[HSE06] zinc metaborate [C2, #5]: computed bandgap = 6.04 eV
[HSE06] KNa2Mg2H7 [I4/mmm]: computed bandgap = 4.33 eV
[r2SCAN+rVV10] Li₂MgSnTe₄ (lithium magnesium tin telluride) [Pmn2₁, #31]: computed bandgap = 1.38 eV
[r2SCAN] TaWB₂ (tantalum tungsten boride) [Amm2, #38]: computed bandgap = 0.00 eV
[r2SCAN+rVV10] CuIn₂Se₃Br [P1, #1]: computed bandgap = 0.84 eV
[vdW-DF-cx] LiNbTeO₆ [P312, #149]: computed bandgap = 2.10 eV
[r2SCAN+rVV10] K₂HfP₂ (potassium hafnium phosphide) [Ibam, #72]: computed bandgap = 1.15 eV
[DD-r2SCANH with spin-orbit coupling] RbAu(IO₃)₄ [C2, #5]: computed bandgap = 4.37 eV; vs experiment: band gap 2.5 eV
[HSE06] KNaBe₂F₆ (potassium sodium beryllium fluoride) [C2/c, #15]: computed bandgap = 9.79 eV
[DD-r2SCANH with spin-orbit coupling] Zn₂(NH₂)F₃ [Cm, #8]: computed bandgap = 7.55 eV
[HSE06] Sc2Ti2O7 [C2/m]: computed bandgap = 5.44 eV
[HSE06] potassium cuprate(III) [Cmcm, #63]: computed bandgap = 3.00 eV
[PBEsol] TlPaO4 [R-3m]: computed bandgap = 1.69 eV
[r2SCAN] LiTaOF₄ [Pnma, #62]: computed bandgap = 4.48 eV
[HSE06] Nd₂TiO₂Se₃ [C222₁, #20] (remark: 4f levels left out): computed bandgap = 1.13 eV
[optB86b-vdW] Bi₂Po₂Te [R-3m, #166]: computed bandgap = 0.26 eV